{"formula": "MoSSe", "sg": "#186", "xc": "r²SCAN", "theoretical E_gap [eV]": 0.78, "lab value": "MoSSe (P3m1): optical gap = 1.78 eV (film, 1 layer, 0 K, photoluminescence of the neutral exciton)"}
{"formula": "InSe", "sg": "R3m", "case": "sheet, 2 layers", "xc": "rSCAN", "theoretical E_gap [eV]": 1.45, "lab value": "InSe (layered, R3m): optical gap = 1.73 eV (few layers, 3 layers, 8 K, photoluminescence)"}
{"formula": "TiW3", "sg": "#225", "xc": "GGA-PBE", "theoretical E_gap [eV]": 0.00}
{"formula": "Mg5AlZn2", "sg": "Amm2", "xc": "GGA-PBEsol", "theoretical E_gap [eV]": 0.00}